Formula; Space group; Case; Functional; Remark; Result; experiment
Au1 Fe4 Zr1; F-43m; -1.5% isotropic strain within the (001) plane; EAM (force field); -; wavenumber of the lowest-lying optical phonon at the Brillouin zone centre (negative if imaginary) 131.8 cm⁻¹; -
Br3 Cl3 Ge2 Sr1; Cm; -; LDA; doubtful: the cells may differ in a second way, such as a distortion that only some of them made, so their differences needn't come from the stated change; theoretical band gap 2.39 eV; -
Al4 Ni1 Pt2 Ru1; Cmmm; -; r2SCAN; -; "unit-cell parameter a 5.745 Å; cell parameter along the b axis 12.16 Å; unit-cell edge length c 3.067 Å; ρ_calc 10.20 g cm⁻³; mean nearest-neighbour (NN) spacing 2.555 Å"; -
ordered Ga0.4Al0.6Sb; I-4m2; -; r2SCAN; without LO-TO splitting; maximum zone-center phonon frequency (no LO-TO splitting) 342 cm⁻¹; -
Mg2 Pd3 Y1; P4/mmm; -; LDA; -; mean density of states in a window of roughly ±0.2 eV centred on EF 0.458 states/eV per atom; -
ordered In0.2Ga0.6Al0.2Sb; R3m; +2% isotropic strain within the (0001) plane; GAM; -; "E_strained − E_unstrained 6.497 meV atom⁻¹; direction-averaged in-plane stress σip (positive for tension) 1.620 GPa"; -
Ti3Pt; Pm-3n; at 3 GPa; SevenNet-0 (machine-learned potential); -; mean atomic volume 15.8 Å³/atom; Ti3Pt (Pm-3n) at ambient pressure: volume = 15.91 Å³/atom (diffraction)
Cd1 Ga2 O6 Sn1; P-3m1; -; HSE06+D3(BJ); -; theoretical Eg^dir 0.794 eV; -
Sb1 Sc1 Se1; P4/nmm; -; SevenNet-0 (machine-learned potential); -; "single-crystal elastic constant C44 18.06 GPa; Poisson's ratio (Voigt–Reuss–Hill average) 0.303; speed of sound (longitudinal, polycrystalline) 4.123 km/s; transverse wave speed cT in a polycrystalline solid 2.192 km/s; Debye temperature from elastic constants 249.8 K"; -
ordered Zr0.5Ti1.5Ge; I4mm; -; PBEsol; -; theoretical band gap 0.00 eV; -
C3 Hf2 W1; P-3m1; -; r2SCAN; -; "ρ_calc 13.70 g cm⁻³; mean nearest-neighbour (NN) spacing 2.254 Å; unit-cell parameter a 3.209 Å; unit-cell edge length c 7.840 Å; mean bond length between the W site and its 6 nearest neighbours 2.215 Å"; -
Ag1 Ba1 Cu1 Ge1 S3 Se1; P1; -; PET-OMat-S (machine-learned potential); -; wavenumber of the lowest-lying optical phonon at the Brillouin zone centre (negative if imaginary) 42.02 cm⁻¹; -